First-principles data

LaZnAl (C2/m) / r2SCAN meta-GGA / mean distance from the Zn site to its 7 nearest neighbours 2.806 Å
MgHN (Ama2) / AFQMC / cohesive energy 3.652 eV/atom
CaC2-type BaO₂, -0.75% uniaxial strain parallel to [110] / CHGNet 0.3.0 (machine-learned potential) / energy relative to the unstrained cell 0.394 meV/atom / uniaxial stress, positive in tension -0.925 GPa
Zn₄CdS₅ (R3m) / HSE06 hybrid DFT / theoretical band gap 2.71 eV [experimental value: Zn4CdS5 (alloy, F-43m): band gap 3.25 eV (film, 190 nm, optical absorption)]
FeSi-type RuGe, +2.25% (111) biaxial strain / r2SCAN meta-GGA / volume 14.8 Å³/atom
Au₃RbS₂ (P3̄m1) / r2SCAN meta-GGA / theoretical band gap 2.13 eV
Pt₂SnS₂Se₄ (C2) / optB86b-vdW / hole mass (harmonic mean over directions) 0.669 m_e
Zn₃Ga₃Si₂TaO₁₄ (P321) / DSH+SOC / theoretical smallest direct gap 6.124 eV